First-principles data

r²SCANh gives NaP3 (No. 12) a calculated electronic band gap of 0.83 eV.

SCAN gives D024 TiPt3 a DOS within ~0.4 eV of E_F of 0.517 states/eV per atom.

PBEsol gives Cs4F3Br (No. 47) (remark: doubtful) a directionally averaged hole effective mass (harmonic mean) of 0.968 m_e.

rSCAN gives hexagonal CdTe (under +3.6% shear between [11-20] and [1-100]) an average electron effective mass of 0.09 m_e. Measurements on unstrained CdTe (F-43m) find an electron mass of 0.096 m_e (298 K, density-of-states).

r2SCAN predicts that Au5Cu3 (No. 107) (under an applied pressure of 4 GPa) has a volume per atom of 15.0 Å³/atom.

PBEsol predicts that Y2FeAl4Ge2 (I4/mmm) has a DOS within ~0.2 eV of E_F of 0.411 states/eV per atom.

HSE06+D3 predicts that ε-InSe (uniaxial strain ε = +2.4% along [11-20]) has a calculated minimum direct band gap of 1.031 eV, a strain energy of 3.073 meV/atom and a uniaxial stress (+ tensile, − compressive) of 1.361 GPa. Experiment gives unstrained InSe (P-6m2) a band gap of 1.31 eV (4 K, near-band-edge photoluminescence peak).

v2-sregTM gives Co7Ni2 (No. 162) a magnetic moment per atom of 1.48 μ_B/atom.